Computed values

According to PBE+D3(BJ), AlB₂N₃ (P6₃/mmc, #194) (at 1.5 GPa) has a lattice parameter a of 2.757 Å, a lattice constant c of 19.47 Å, a ρ_calc of 2.347 g/cm^3, a mean distance to the closest neighbouring atom of 1.592 Å, a d_min(Al–first shell) of 1.592 Å and a distance from aluminum to the furthest atom in its first coordination sphere of 1.592 Å. At the MACE-MPA-0 (machine-learned potential) level, Co2GeSi2 (I4/mmm) shows a bulk modulus of 123 GPa. At the r²SCAN level, FeLi₂Te₂ (P4̄m2, #115) (spins alternating (110) planes) shows a largest on-site spin moment of 3.318 μB. At the LDA level, ordered Si₀.₅Ge₀.₅ (P6₃/mmc, #194) shows a density of states N(E) averaged over approximately E_F ± 0.2 eV of 0.355 states/eV per atom, a VRH shear modulus G of 32.19 GPa, a Hill Young's modulus E_H of 85.68 GPa, a relative energy vs. the Pmma polymorph of 336.6 meV/atom, a Poisson's ratio (Voigt–Reuss–Hill average) of 0.331 and a v_L (polycrystal) of 5.122 km/s. According to LDA, Au3Ag2Cu2Al2 (P3m1) (at 1.5 GPa) has a density of states N(E) averaged over approximately E_F ± 0.2 eV of 0.272 states/eV per atom. Measurements on unstrained AlF3 (R-3c) find a band gap of 11.0 eV (approximate value). At the HSE06@PBE level, α-aluminum fluoride (R3̄c, #167) (+2.25% shear strain between [1-100] and [11-20]) shows a theoretical minimum direct band gap of 10.22 eV. At the PBE level, RbCs₂I₃ (I4/mmm, #139) (remark: without LO-TO splitting) shows a highest optical phonon frequency at Γ of 65 1/cm. At the PBE+D3(BJ) level, HfSSe (P3m1, #156) (-0.5% biaxial strain in the (0001) plane) shows a theoretical bandgap of 0.46 eV. According to PBEsol, TiHfBa₂O₆ (Fm3̄m, #225) (remark: doubtful) has an orientationally averaged effective hole mass (harmonic average) of 1.121 m0. At the CHGNet 0.3.0 (machine-learned potential) level, MnPbSr₂O₆ (P3̄m1, #164) (remark: not the ground state) shows a mean atomic volume of 15.3 Å^3/atom. At the WC level, WAlCO (P3m1, #156) (on the lattice of AlWCN) shows a density of states N(E) averaged over approximately E_F ± 0.2 eV of 0.548 states/eV per atom and an average band velocity magnitude at E_F of 2.449 10⁵ m/s. According to PBEsol, Bi₂Ba₂O₂Se₃ (C2/m, #12) (-0.75% uniaxial strain along [010]) has a distance from barium to the furthest atom in its first coordination sphere of 2.625 Å and an average lateral strain of 0.218 %. In the lab, unstrained HgSe (F-43m) shows a Poisson's ratio of 0.361 (isotropic average of measured elastic constants). In the lab, unstrained HgSe (zincblende, F-43m) shows a Debye temperature of 151 K (from elastic constants, low-temperature limit). At the PBE level, wurtzite mercury selenide (on the lattice of CdSe) shows an elastic constant C44 of 10.48 GPa, a Poisson's ratio (Voigt–Reuss–Hill average) of 0.385, a v_L (polycrystal) of 2.924 km/s, an aggregate shear-wave velocity V_S of 1.264 km/s and a Debye temperature from elastic wave velocities of 137.1 K. At the HSE06 level, ScInO₃ (R3c, #161) shows a theoretical minimum direct band gap of 4.426 eV. According to PBE, CuCo (Cmmm, #65) has a magnetic moment per atom of 0.84 μB/atom. At the PBE level, Al₂ScGaO₆ (R3, #146) shows an orientationally averaged effective hole mass (harmonic average) of 1.706 m0. According to PBEsol, LaCuZr2O6 (P4/mmm) has a CBM effective mass of 0.37 m0. According to PBEsol, AgLiH2O2 (Pm) (at 8 GPa) has a distance from lithium to the furthest atom in its first coordination sphere of 1.882 Å and a volume change of -14.46 %. According to PBEsol, FeRuBi₂O₆ (P4/mmm, #123) has an E_f of -0.99 eV/atom. According to PBE, LaSi₆ (P4/nbm, #125) has a density of states N(E) averaged over approximately E_F ± 0.4 eV of 0.457 states/eV per atom. When unstrained PtCo (CuAuI type, P4/mmm) is measured, the ordered moment is 1.6 μB (for Co, atomically ordered). According to optB86b-vdW, Bh PtCo (on the lattice of CoAg) has a density of states N(E) averaged over approximately E_F ± 0.2 eV of 1.120 states/eV per atom, an average band velocity magnitude at E_F of 3.610 10⁵ m/s, a spin polarisation in the vicinity of the Fermi level of -66.07 % and a largest on-site spin moment of 1.942 μB. At the r2SCANh level, tetragonal lead titanate (P4mm, #99) (+2% biaxial strain in the (001) plane) shows a theoretical bandgap of 3.00 eV. At the r²SCAN level, Hf₃WO₈ (P2/m, #10) shows an average distance from the Hf site to its 6 nearest neighbors of 2.074 Å. According to CHGNet 0.3.0 (machine-learned potential), rhombohedral Ni3Se2 (R32) (-1.5% biaxial strain in the (0001) plane, other dimensions held) (remark: without LO-TO splitting) has a highest optical phonon frequency at Γ of 233 1/cm.